Computed values

In2CO (#156) was studied in r2SCAN, where its average volume per atom equals 16.5 Å^3/atom. Within PET-OMat-S (machine-learned potential), a Nb_{Ti} center in TiNiSi2 (#123) (1 out of 8) is found to have an energy of substitution of 0.64 eV. Within LDA, W2ReMoS7Se (#6) (remark: doubtful: it includes the strain energy of another functional's geometry) is found to have a mixing energy relative to W2Mo2S7Se and W2Re2S7Se in the Pm structure of -2.814 meV/atom. A two-dimensional crystal of ordered In0.5Ga0.5S (#186) (thickness of 3 layers) was studied in r2SCAN+D3(BJ), where its effective mass of electrons equals 0.23 m_e. When GeS (Pnma) is measured, the electron affinity is 4.11 eV (photoemission ionisation energy minus band gap). A two-dimensional crystal of orthorhombic GeS (#62) (thickness of 4 layers) was studied in optB88-vdW, where its CBM depth below vacuum equals 3.41 eV. As measured, bulk Bi2Se2Te (alloy, R-3m) has a band gap of 0.25 eV (ARPES at 10-80 K). Within HSE06@PBE, a two-dimensional crystal of skippenite (Bi2Se2Te) (#166) (thickness of 3 layers) is found to have a theoretical band gap of 1.06 eV. CoNiAs2 (P-3m1) was studied in PBE, where its lattice parameter a equals 3.616 angstrom, its lattice constant c equals 5.021 angstrom, its crystal density equals 7.809 g/cm3, its mean NN distance equals 2.424 angstrom and its minimum distance between any two atoms equals 2.411 angstrom. A neutral Cu_{i} center in baddeleyite-type HfO2 (simulation box of 24 atoms) was studied in AM05, where its net μ_spin per cell equals 0.998 Bohr magnetons and its largest atomic spin magnetic moment equals 0.190 Bohr magnetons.